Simulation summary

According to r2SCAN+rVV10, the (12-30) face of In13P11S3 (space group P3) (remark: may be polar) has a surface energy of 0.76 J/m².

At the r2SCAN level, ZnBi2O6 (space group P42/mnm) shows a theoretical band gap of 0.00 eV. Measurements on it find an optical gap of 1.7 eV (diffuse reflectance).

At the r2SCAN+rVV10 level, rhombohedral FeBiO3 (space group R3c) shows a formation energy of -1.54 eV per atom.

At the r2SCAN+rVV10 level, In2GeS5 (space group P-1) shows a formation energy of -0.58 eV per atom.

According to r2SCANh, BeIrRuMn (space group P4mm) has a formation energy of -0.36 eV per atom.

At the the learned potential PET-MAD, at its own relaxed structure and not DFT's level, La2Ca2O5 (space group C2/m) shows a volume in a learned potential, at its own relaxed structure of 15.53 Å³ per atom, a formation energy in a learned potential, at its own relaxed structures of -3.428 eV per atom and an energy above rivals in a learned potential, at its own relaxed structures of 51 meV per atom.

At the QSGW with the vertex level, Li3VO4 (space group Pmn21) shows a band gap by QSGW with the vertex of 7.52 eV and a least direct gap by QSGW with the vertex of 7.58 eV. Experimentally, it has an optical gap of 3.87 eV (single crystal, UV-visible transmission edge).

At the r2SCAN level, ZnCo8Ti3Si4 (space group Pm-3m) shows a shear modulus of 114 GPa and a Young's modulus of 291 GPa.

According to r2SCAN+rVV10, Ni3GeS5 (space group P-3m1) has a volume of 16.3 Å³ per atom.

According to r2SCAN+rVV10, CrPoBr (space group P21/m) has a volume of 27.6 Å³ per atom.

According to r2SCAN, Zr5C4Sb (space group R-3m) has a shear modulus of 78 GPa and a Young's modulus of 203 GPa.

At the r2SCAN level, moganite-type AlPO4 shows a volume of 12.9 Å³ per atom. As measured, it has a volume of 12.82 Å³/atom (300 K, diffraction).

According to r2SCAN+rVV10, Cr2CuS3Br (space group R-3m) has a formation energy of -0.89 eV per atom.

At the r2SCAN level, the (210) face of MnTa (space group Pm-3m) (without spin polarization) shows a work function of 4.18 eV.

According to r2SCAN, Nb4WMo2Bi (space group Pmmm) has a volume of 17.8 Å³ per atom.

According to r2SCAN, ZrGe7 (space group Cmcm) has a formation energy of -0.15 eV per atom.

At the r2SCAN+rVV10 level, Ga2ZnSiS6 (space group P63/mcm) shows a density of 3.69 g/cm³, an energy above competing phases of 254 meV/atom and a cohesive energy of 3.70 eV/atom.

According to HSE06, NiTi2NbN5 (space group C2/m) has a largest atomic moment of 1.59 μB, a magnetisation of 0.00 T and a lead of parallel spins over the best other order of -18 meV per magnetic atom.

At the r2SCAN level, Cu2Te (space group P-3m1) shows a formation energy of -0.05 eV per atom. Experimentally, Cu2Te (phase not stated) has a formation enthalpy of -0.145 eV/atom (298 K).

According to r2SCAN+rVV10, CoMgSb2 (space group P3) has a density of 6.06 g/cm³, an energy above competing phases of 113 meV/atom, a cohesive energy of 3.26 eV/atom and a states at Fermi level of 0.36 per eV per atom.

According to r2SCAN, the (120) face of β-GaLiO2 has a surface energy of 1.45 J/m².

According to r2SCAN, GeS2 (space group Fd-3m) has a shear modulus of 39 GPa and a Young's modulus of 97 GPa. Experimentally, GeS2 (amorphous) has a shear modulus of 6.06 GPa (glass, listed for glass transition range) and a Young's modulus of 20 GPa.

According to HSE06, LiTiVO4 (space group Cmcm) has a theoretical band gap of 2.61 eV.

At the r2SCAN+U level, the (100) face of FeMnF5 (space group Cmcm) shows a surface energy of 0.55 J/m².

According to r2SCAN+rVV10, CoGeS4 (space group P2/m) has a magnetic moment of 0.00 μB per atom.

At the r2SCAN level, BaNiAlSi2 (space group P-3m1) shows a volume of 20.1 Å³ per atom.

At the r2SCAN level, TbH3 (space group Fm-3m) shows a volume of 8.7 Å³ per atom.

According to r2SCAN+rVV10, SnAlInO5 (space group P21/c) has a volume of 12.3 Å³ per atom.

At the r2SCAN+rVV10 level, TaIrO5 (space group P-1) shows a largest atomic moment of 0.41 μB, a magnetisation of 0.00 T and a lead of parallel spins over the best other order of -15 meV per magnetic atom.

According to r2SCAN, Pt4Ge (space group Cmmm) has a formation energy of -0.24 eV per atom.

At the r2SCAN+DMFT at 600 K with a fixed double counting, paramagnetic level, PdVSb2 (space group P-3m1) (double counting: fixed, bands: r2scan, kelvin: 600) shows a paramagnet's gap by DMFT of 0.0 eV, a paramagnet's largest lasting local moment along one axis by DMFT of 1.32 μB and a largest instantaneous local moment along one axis by DMFT of 2.26 μB.

According to r2SCAN, Na2Hg2Te3 (space group R-3m) (temperature: 300, doping: 20) has a complexity factor with 10²⁰ electrons per cm³ at 300 K of 0.8, a complexity factor with 10²⁰ holes per cm³ at 300 K of 2.1, a ratio of the best axis's peak power factor with holes at 300 K to the worst axis's at that doping of 1.4 and a two-signed Seebeck coefficient at 300 K of 0.0 μV/K.